In the lab, MgSe (Fm-3m) shows a bulk modulus of 62.8 GPa (powder, energy-dispersive X-ray diffraction under pressure). PBE gives zinc blende magnesium selenide [F-43m] a bulk modulus of 44 GPa.
Experiment gives Zr (P63/mmc) a bulk modulus of 94.7 GPa (300 K, isothermal). WC predicts that zirconium (Zr) [Fm-3m] has a bulk modulus of 96 GPa.
MACE-MPA-0 (machine-learned potential) gives FeIP [Pmn21] (remark: doubtful: it relaxed to a cell whose proportions differ from the given one's by over 8%) a bulk modulus of 46 GPa.
As measured, Te (P3121) has a bulk modulus of 23 GPa (measurement temperature between 1 and 300 K). PBE gives tellurium (Te) [Pmma] (remark: doubtful: it relaxed to a cell whose proportions differ from the given one's by over 8%) a bulk modulus of 49 GPa.
As measured, AlP (F-43m) has a bulk modulus of 95 GPa. SevenNet-0 (machine-learned potential) gives zinc-blende AlP [F-43m] a bulk modulus of 86 GPa.
PET-OMat-S (machine-learned potential) predicts that O5TaW [Amm2] has a bulk modulus of 200 GPa.
MACE-MPA-0 (machine-learned potential) gives CoReTa [P3m1] a bulk modulus of 246 GPa.
MACE-MPA-0 (machine-learned potential) predicts that ordered Sn0.5Si0.5C [P3m1] has a bulk modulus of 168 GPa.